Simulation summary

Calculations on MgPbF6 (space group R-3) with DFT (r2SCAN) yield a calculated smallest direct gap of 4.072 eV.

With DFT (r2SCAN), we obtain for YCd2SbO6 (space group R3) a calculated smallest direct gap of 2.506 eV.

With GW (G0W0 from r2SCAN), we obtain for full-Heusler Ba2AuSb a calculated smallest direct gap of 1.526 eV.

Calculations on B4NP3 (space group P3m1) with DFT (PBEsol) yield a calculated smallest direct gap of 0.495 eV.

When unstrained MgSiP2 (chalcopyrite, I-42d) is measured, the band gap is 2.34 eV (UV-vis-NIR transmittance). With hybrid DFT (HSE06), we obtain for chalcopyrite magnesium silicon phosphide (space group I-42d) (-2.25% strain along [001], no Poisson relaxation) a calculated smallest direct gap of 1.864 eV.

With DFT (r2SCAN), we obtain for KNaZn2As2 (space group P-3m1) a calculated smallest direct gap of 0.938 eV.

Calculations on Mg2HgSeTe2 (space group Cm) (using the Cd2HgSeTe2 cell parameters) with hybrid DFT (HSE06) yield a calculated smallest direct gap of 1.726 eV.

With DFT (r2SCAN), we obtain for Cs2TlVSe4 (space group I-42m) (P = 0.5 GPa) a calculated smallest direct gap of 1.892 eV.

With r2SCANh, we obtain for CsKCd2SPo2 (space group Cm) (+1.2% biaxial strain in the (001) plane) a calculated smallest direct gap of 1.883 eV, an energy relative to the unstrained cell of 0.993 meV/atom and a mean in-plane stress, positive in tension of 0.361 GPa.

With hybrid DFT (HSE06), we obtain for RuGa2 (space group Fddd) ((100) plane strained biaxially by +2%) a calculated smallest direct gap of 1.482 eV, an energy relative to the unstrained cell of 12.83 meV/atom and a mean in-plane stress, positive in tension of 7.094 GPa.

Calculations on hexagonal Li3P (space group P63/mmc) with WC yield a calculated smallest direct gap of 2.087 eV.

With evGW0@r2SCAN, we obtain for B5N3PAs (space group Imm2) a calculated smallest direct gap of 1.382 eV.